Calculated properties

Task: estimate the evGW0@PBEsol result for Ag2 Hf1 Rb2 Se4 (C222) (lattice parameters set to Rb₂Ag₂HfS₄ values).
Answer: theoretical E_gap 2.9 eV

Q: What does r2SCAN+D3(BJ) give for ScOI (C2/m) (-1% biaxial strain in the (100) plane)?
A: The harmonic mean of the directional hole effective masses is 0.691 m_0, the strain energy is 2.252 meV/atom and the mean in-plane stress (negative in compression) is -1.652 GPa.

Task: estimate the HSE result for Ca2 In1 La1 Si1 (I4mm) ((001) biaxial strain, ε∥ = -1.5%, ε⊥ = 0).
Answer: electronic density of states near the Fermi level (within about 0.2 eV) 0.698 states/eV per atom

Task: estimate the r²SCAN result for Al1 Ni1 (C2/m).
Answer: minimum distance from Ni to its nearest neighbors 2.361 Å and first-shell Ni bond distance (max.) 2.804 Å

Q: What does r²SCAN give for HfMnAu6 (C2/m) (+3.6% uniaxial strain along [010], other dimensions held)?
A: The net magnetization is 0.6 μ_B/atom.

Q: What does LDA give for Co1 Ni2 Sn1 (F4̄3m)?
A: The net magnetization is 0.0 μ_B/atom.

When O4 Pb2 Si1 (phase not stated) is measured, the formation enthalpy is -312.7 kcal/mol (298 K).
Q: What does SCAN give for O4 Pb2 Si1 (Pnma) (remark: doubtful: it includes the strain energy of another functional's geometry)?
A: The formation energy from the elements is -2.1 eV per atom.

Task: estimate the PBEsol+DMFT result for Nb1 Re1 S4 (R3m) (lattice parameters set to ReVS₄ values).
Answer: maximum long-time d-shell magnetic moment in the paramagnetic phase 0.119 Bohr magnetons, largest instantaneous d-electron local moment 1.686 Bohr magnetons and quasiparticle mass renormalization 1.016

Q: What does HSE give for Ge3 S3 Se1 Zn1 (R3m)?
A: The theoretical minimum direct band gap is 0.576 eV.

Task: estimate the GGA-PBEsol result for Eu1 F1 Sb1 Zn1 (P4/nmm) ([001], [100] shear strain component = +0.75%).
Answer: net magnetization 1.7 μ_B/atom

Q: What does r²SCAN give for Fe3 Pd1 Sc4 (Cmmm) (remark: doubtful: two programs disagree under PBEsol)?
A: The maximum atom-resolved spin moment is 2.700 Bohr magnetons.

Q: What does r²SCAN give for As1 Os1 Se1 (P2₁/c)?
A: The electron band mass is 1.27 m_0.

Experiment gives unstrained Si3N4 (P63/m) a volume of 10.39 Å³/atom (150 K, diffraction).
Task: estimate the GGA-PBEsol result for willemite-II Si₃N₄ (+0.5% equibiaxial strain in (001)).
Answer: atomic volume 10 Å³ per atom

Q: What does TM give for C3 Cr2 V2 (C2/m)?
A: The theoretical E_gap is 0.0 eV.

Q: What does GW (G0W0 from r2SCAN) give for CuBC4N4 (P-43m)?
A: The theoretical E_gap is 5.1 eV.

Q: What does MGGAC give for Ba2 Ga1 Mg4 Sn3 (P4̄m2)?
A: The electronic density of states near the Fermi level (within about 0.2 eV) is 0.355 states/eV per atom.

Q: What does r²SCAN give for Co1 N2 O8 Sr2 (C2/m)?
A: The maximum atom-resolved spin moment is 2.633 Bohr magnetons.

Q: What does BLYP give for HfIrSn (F-43m)?
A: The electronic density of states near the Fermi level (within about 0.2 eV) is 1.379 states/eV per atom and the mean magnitude of the group velocity on the Fermi surface is 2.512 10⁵ m/s.

Task: estimate the HSE result for B1 Ga1 Mg1 S1 Se2 Te1 (P1).
Answer: formation energy from the elements -0.6 eV per atom

Q: What does DD-RSH-CAM give for Ca2Ti2SnO8 (C2/m)?
A: The theoretical E_gap is 6.5 eV.

Q: What does LDA+SOC give for Mn3 O6 Te1 (R3̄)?
A: The net magnetization is 1.5 μ_B/atom.

Q: What does vdW-DF-cx give for YMnIn (C2/m)?
A: The electronic density of states near the Fermi level (within about 0.2 eV) is 0.661 states/eV per atom.

Task: estimate the HSE result for Hf1 Nb1 Se3 Te1 (P3m1).
Answer: electronic density of states near the Fermi level (within about 0.2 eV) 0.412 states/eV per atom

Task: estimate the HSE result for an atomically thin sheet of Mo1 S7 Se1 W3.
Answer: theoretical minimum direct band gap 2.169 eV